Computed values

We ran DFT-r2SCAN on Ti<sub>2</sub>AuAg [I4/mmm] and found that its ρ<sub>calc</sub> is 9.955 g/cm^3, its mean nearest-neighbour distance is 2.854 angstrom, its unit-cell edge length a is 4.037 angstrom, its cell length c is 8.201 angstrom and its shortest interatomic distance involving Au is 2.854 angstrom.
When a two-dimensional structure of ScGeBiTe<sub>4</sub> is calculated with DFT-r2SCAN, the conduction-band effective mass is 0.51 m_e.
We ran PET-OMAD-S (machine-learned potential) on Y<sub>2</sub>Pd<sub>3</sub>ZnSi<sub>4</sub> [P-4m2] and found that its frequency of the lowest Γ-point optical mode (negative values denote imaginary frequencies) is 73.13 cm-1.
We ran DFT-r2SCAN on orthorhombic CaTiO3 [Pnma] and found that its average volume per atom is 11 Å^3/atom. When it is measured, the volume is 11.18 Å³/atom (diffraction).
When HfS<sub>3</sub> [P2<sub>1</sub>/m] (uniaxial ε_[010] = +1%, ε<sub>⊥</sub> = 0) is calculated with SCAN0, the computed bandgap energy is 2.9 eV. As measured, unstrained HfS3 (ZrSe3 type, P21/m) has an optical gap of 2.8 eV (optical absorption).
We ran r2SCAN+rVV10 on C<sub>10</sub>H<sub>8</sub>Cl<sub>2</sub>F<sub>2</sub>N<sub>2</sub>Pt [P-1] (under 0.5 GPa pressure) (remark: doubtful) and found that its reciprocal of the direction-averaged inverse hole effective mass is 8.914 m_e.
We ran DFT-r2SCAN on YZn2AlGa [P4/nmm] and found that its DOS near E<sub>F</sub> (about ±0.4 eV) is 0.236 states/eV per atom and its ΔE relative to the Pma2 configuration is -34.35 meV/atom.
We ran r2SCAN+D3(BJ)-ATM on C<sub>6</sub>Cl<sub>2</sub>P<sub>2</sub>S<sub>4</sub> [P2<sub>1</sub>/c] and found that its computed bandgap energy is 0.2 eV.
We ran DFT-PBEsol on FeAu<sub>9</sub>Cu<sub>2</sub> [P4/mmm] and found that its ρ<sub>calc</sub> is 17.16 g/cm^3, its mean nearest-neighbour distance is 2.809 angstrom, its unit-cell edge length a is 3.985 angstrom, its cell length c is 11.92 angstrom and its average distance from the Au site to its 12 nearest neighbors is 2.815 angstrom.
When CaSnSb<sub>2</sub>O<sub>8</sub> [C2/m] is calculated with SevenNet-l3i5+D3(BJ) (machine-learned potential), the average volume per atom is 13 Å^3/atom.
We ran DFT-PBEsol on Pt [R-3m] ((0001) in-plane biaxial strain of -1%) and found that its DOS near E<sub>F</sub> (about ±0.2 eV) is 1.710 states/eV per atom, its mean Fermi velocity ⟨v<sub>F</sub>⟩ is 3.834 10⁵ m/s, its E<sub>strain</sub> is 3.744 meV/atom and its mean in-plane stress (negative in compression) is -4.603 GPa.
We ran SevenNet-0 (machine-learned potential) on Pt<sub>3</sub>CuAl<sub>3</sub> [R3m] and found that its formation energy is -0.4 eV/atom.
We ran DFT-PBEsol on RhC6N6H3 [P-31m] (-1.2% biaxial strain in the (0001) plane) and found that its reciprocal of the direction-averaged inverse hole effective mass is 2.704 m_e, its E<sub>strain</sub> is 0.313 meV/atom and its mean in-plane stress (negative in compression) is -0.184 GPa.
When Ta<sub>8</sub>Ru<sub>3</sub>Zn [P4/mmm] is calculated with DFT-PBEsol, the formation energy is -0.2 eV/atom.
We ran HSE06+D3(BJ) on AgNCO [Pm] (Pm order with 0% unlike pairs) (remark: doubtful: it includes the strain energy of another functional's geometry) and found that its ΔE relative to the P21/m configuration is 258.7 meV/atom.
We ran DFT-PBEsol on Mn<sub>4</sub>FePtNi<sub>4</sub> [P4mm] ((001) plane strained biaxially by +1.6%, remaining dimensions unchanged) and found that its mean nearest-neighbour distance is 2.503 angstrom, its d<sub>min</sub>(Pt–first shell) is 2.573 angstrom and its longest Pt–neighbour distance in the first coordination sphere is 3.018 angstrom.
We ran r2SCAN+D3(BJ) on FeSCl<sub>7</sub> [P1] and found that its net spin moment is 0.6 μ_B/atom.
When K<sub>3</sub>Rb<sub>3</sub>H<sub>4</sub>Cl<sub>2</sub> [C2] is calculated with vdW-DF2, the computed bandgap energy is 3.6 eV.
When Rb2PbCl4 [C2/m] is calculated with PET-OMat-S (machine-learned potential) (remark: doubtful: it relaxed to a cell whose proportions differ from the given one's by over 8%), the G<sub>VRH</sub> is 6.80 GPa, the polycrystalline Young's modulus (Hill) is 17.42 GPa, the Poisson's ratio ν<sub>H</sub> in the Hill approximation is 0.281, the longitudinal wave velocity of the polycrystalline aggregate is 2.528 km s⁻¹, the shear sound speed (polycrystalline) is 1.395 km s⁻¹ and the Θ<sub>D</sub> (elastic) is 141.1 K.
When FeCo<sub>2</sub>Pt<sub>5</sub> [Cmmm] is calculated with DFT-HSE06, the DOS near E<sub>F</sub> (about ±0.2 eV) is 0.330 states/eV per atom, the spin polarization near E<sub>F</sub> is -16.31 % and the largest atomic spin magnetic moment is 3.652 μ_B.
When Ti<sub>2</sub>Ir<sub>7</sub> [Fmmm] is calculated with DFT-r2SCAN, the average volume per atom is 15 Å^3/atom.
When TiNi<sub>4</sub>Al<sub>5</sub> [P4/mmm] is calculated with TPSS, the formation energy is -0.6 eV/atom.
We ran DFT-HSE06 on AuPbBi [P3m1] ((0001) in-plane biaxial strain of -1%) and found that its computed bandgap energy is 0.0 eV.
We ran DFT-PBEsol on RaMnTeO<sub>6</sub> [P312] (under 6 GPa pressure) and found that its reciprocal of the direction-averaged inverse hole effective mass is 2.811 m_e, its largest atomic spin magnetic moment is 2.649 μ_B, its magneto-crystalline anisotropy energy per atom (positive values indicate an easy axis) is -0.010 meV/atom, its K<sub>MCA</sub> (> 0 for an easy axis) is -0.117 MJ/m³ and its orbital contribution to the magnetic moment of the most magnetic element is -0.025 μ_B.